r2SCAN run on KSnVO5 (C2/c) finished: volume = 14.2 Å³/atom
r2SCAN run on GaCuPd₃ (Cmcm, orthorhombic) finished: volume = 13.9 Å³/atom
r2SCAN run on Pt₃IrRh₄ (C2/m, monoclinic) finished: volume = 14.3 Å³/atom
r2SCAN run on InNbO4 (Cmmm) finished: volume = 12.4 Å³/atom [experiment: InNbO4 (P2/c): volume = 11.96 Å³/atom (diffraction)]
r2SCAN+rVV10 run on C₁₈H₁₄N₂ (C2/c, monoclinic) finished: volume = 9.5 Å³/atom
r2SCAN run on Ca5Pd2Bi (I4/mcm) finished: volume = 28.6 Å³/atom
r2SCAN+rVV10 run on GdHI₂ (P6₃/mmc, hexagonal) finished: volume = 27.0 Å³/atom
r2SCAN run on PuRhBaS₃ (Cmcm, orthorhombic) finished: volume = 23.1 Å³/atom
r2SCAN run on V₂CsSbO₈ (P2₁/c, monoclinic) finished: volume = 16.4 Å³/atom
r2SCAN+rVV10 run on SnCe₂Cs₃S₆ (C2/m, monoclinic) finished: volume = 30.6 Å³/atom
r2SCAN run on ZnPd₆La₂ (P3̄m1, trigonal) finished: volume = 18.9 Å³/atom
r2SCAN run on GaSc₄C₂As (P6̄m2, hexagonal) finished: volume = 16.8 Å³/atom
r2SCAN run on AlNb₄B (P4/mcc, tetragonal) finished: volume = 15.6 Å³/atom
r2SCAN run on Al₄CoBa (Pmma, orthorhombic) finished: volume = 20.5 Å³/atom
r2SCAN+U run on Rb2KVF6 (P-1) finished: volume = 17.4 Å³/atom [experiment: Rb2KVF6 (Fm-3m): volume = 17.36 Å³/atom (diffraction)]
r2SCAN run on Al₃PdMg₃Ge₂ (P6̄2m, hexagonal) finished: volume = 17.5 Å³/atom